According to LDA, BaO<sub>6</sub>SrTi<sub>2</sub> (Fm-3m) has a calculated smallest direct gap of 1.760 eV. Experimentally, BaO6SrTi2 (alloy, Pm-3m) has a smallest direct gap of 3.96 eV (film, optical transmittance).
According to HSE06@PBE, ordered CdS<sub>0.5</sub>Se<sub>0.5</sub> (R3m) (+1% biaxial strain in the (0001) plane) has a calculated band gap of 1.55 eV.
At the PBEsol level, Ga2Al3P2As3 (R3m) (+3% uniaxial strain along [1-100]) shows a mean transverse normal strain of -0.711 %.
At the LDA level, AuGeNiPd (P3m1) (on the lattice of AuNiPdSn) (remark: doubtful) shows a density of states within about 0.2 eV of the Fermi energy of 0.535 states/eV per atom and a mean magnitude of the group velocity on the Fermi surface of 4.047 10⁵ m/s.
At the PBE level, tetragonal C<sub>2</sub>Sr (+1.5% uniaxial strain along [110]) shows a calculated smallest direct gap of 2.478 eV.
At the r2SCAN level, a freestanding sheet of S<sub>2</sub>W (+3% biaxial strain in its plane) shows a valence band maximum below the vacuum level of 5.70 eV.
According to MACE-MPA-0 (machine-learned potential), Ru<sub>2</sub>Si<sub>3</sub>WZr<sub>3</sub> (Amm2) (+1.5% biaxial strain in the (100) plane) has an energy relative to the unstrained structure of 5.657 meV/atom and an average in-plane normal stress (+ tensile, − compressive) of 3.748 GPa.
At the LDA level, ordered Sn<sub>0.5</sub>Ge<sub>0.5</sub>O (Cm) shows a calculated smallest direct gap of 2.039 eV.